Computed values

## Co<sub>2</sub>Fe [C2/m, No. 12], +1.5% uniaxial strain along [001]
DFT (PBEsol) results
volume: 11 Å³ per atom

## GaY5N6 [Cm]
DFT (PBEsol) results
remark: doubtful: it includes the strain energy of another functional's geometry
formation energy: -1.4 eV per atom

## ordered Si<sub>0.5</sub>Sn<sub>0.5</sub> [R-3m, No. 166]
GFN1-xTB (tight binding) results
shear modulus (Hill average): 22.76 GPa
Young's modulus (Hill average): 61.50 GPa
elastic constant C11: 99.23 GPa
elastic constant C12: 54.53 GPa
elastic constant C13: 49.53 GPa
elastic constant C33: 113.8 GPa

## NiCo<sub>2</sub>Fe [R-3m, No. 166]
PET-OMat-S (machine-learned potential) results
volume: 11 Å³ per atom

## Sn<sub>2</sub>LaKO<sub>6</sub> [P4/mmm, No. 123], started as P4/mmm
PBEsol+D3 results
formation energy: -2.3 eV per atom

## fluorite-type Al2Cu [Fm-3m]
PET-OMat-S (machine-learned potential) results
volume: 16 Å³ per atom
expt.: Al2Cu (I4/mcm): volume 14.96 Å³/atom (diffraction)

## Pd<sub>2</sub>CoSi<sub>6</sub> [P-3m1, No. 164]
PET-OMat-S (machine-learned potential) results
volume: 15 Å³ per atom

## ordered InSe<sub>0.5</sub>S<sub>0.5</sub> [Pmn2<sub>1</sub>, No. 31]
DFT-LDA results
theoretical band gap: 1.1 eV